Simulation summary

## tetragonal PbPd2As2 (No. 129), (100) surface, 4.4 Å thin film
DFT (PBE) results
work function Φ: 4.41 eV

## 1T-tantalum disulfide (No. 164), 2D slab, 1 ML
PBE+D3(BJ) results
work function Φ: 5.00 eV
measured: TaS2 (P-3m1): work function 5.2 eV

## FeSi-type AlPt, (001) surface, 4.9 Å thin film
DFT (PBEsol) results
work function Φ: 4.76 eV

## tetragonal PtGe4 (No. 125), (101) surface, 7.6 Å thin film
DFT (PBEsol) results
work function Φ: 4.40 eV